Task: estimate the r²SCAN result for Mg2SnPb3As4 (Pm).
Answer: mean atomic volume 26.3 Å3/atom

Q: What does GGA-PBEsol give for In2GaAsSb2 (P-4m2) (pressurized to 8 GPa)?
A: The mean atomic volume is 26.9 Å3/atom.

Task: estimate the r²SCAN+D3(BJ) result for MoSi2-type Ti2Pd (biaxial ε∥ = -1.5%, (100) plane).
Answer: mean atomic volume 15.4 Å3/atom
Experiment gives unstrained Ti2Pd (I4/mmm) a volume of 16.00 Å³/atom (diffraction).

Task: estimate the HSE12s result for B5PAs2Sb2 (Imm2).
Answer: mean atomic volume 14.7 Å3/atom

Task: estimate the GGA-PBEsol result for ScHfRuNi (F-43m).
Answer: mean atomic volume 15.8 Å3/atom

Task: estimate the HSE result for ordered Sc0.75Al0.25N (I4/mmm) (pressurized to 10 GPa).
Answer: mean atomic volume 10.3 Å3/atom

Task: estimate the revTPSS result for Hf2Ta2CN3 (P4mm).
Answer: mean atomic volume 11.2 Å3/atom

Task: estimate the GGA-PBEsol result for ScAuO2 (P6_3/mmc) (biaxial ε∥ = +0.5%, (0001) plane).
Answer: mean atomic volume 13.6 Å3/atom

Q: What does r²SCAN give for ZrNb3C3 (R3m) (pressurized to 3 GPa)?
A: The mean atomic volume is 12.8 Å3/atom.

Task: estimate the r²SCAN result for SrAl2S4 (I422).
Answer: mean atomic volume 23.6 Å3/atom

Task: estimate the r²SCAN result for Ag2ZnZrTe4 (I-4).
Answer: mean atomic volume 32.3 Å3/atom

Task: estimate the r²SCAN-L result for TiVSi2C4 (Pm).
Answer: mean atomic volume 11.3 Å3/atom

Q: What does rigid-ion Morse (force field) give for TiGeO4 (P2_1/c)?
A: The mean atomic volume is 9.9 Å3/atom.

Q: What does PET-OMat-S (machine-learned potential) give for TiIr7 (Fm-3m) (biaxial ε∥ = -2%, (001) plane)?
A: The mean atomic volume is 14.2 Å3/atom.

Task: estimate the LAK result for ScTiAl6 (Fm-3m).
Answer: mean atomic volume 16.4 Å3/atom

Q: What does GGA-PBEsol give for W2Ni (I4/mcm)?
A: The mean atomic volume is 13.9 Å3/atom.

Task: estimate the r²SCAN+D3(BJ) result for 3R-MoSSe (R3m) (at 2 GPa).
Answer: mean atomic volume 18.4 Å3/atom

Task: estimate the vdW-DF2 result for TaTi2W3 (P4/mmm).
Answer: mean atomic volume 17.3 Å3/atom

Task: estimate the TM result for ordered InAs0.25Sb0.75 (P-4m2).
Answer: mean atomic volume 32.8 Å3/atom

Task: estimate the r²SCAN result for RbMgBi (P4/nmm) (biaxial ε∥ = -1.5%, (110) plane).
Answer: mean atomic volume 35.2 Å3/atom

Q: What does GAM give for ordered Ta0.5Nb0.5As2 (P1)?
A: The mean atomic volume is 17.9 Å3/atom.

Q: What does r²SCAN0 give for K2CN2 (C2/m)?
A: The mean atomic volume is 17.8 Å3/atom.

Q: What does HSE06+D3 give for beta-InSe (P63/mmc) (+2% uniaxial strain along [1-100])?
A: The mean atomic volume is 30.5 Å3/atom.

Task: estimate the r²SCAN result for SrCaHf3O8 (Cm).
Answer: mean atomic volume 14.6 Å3/atom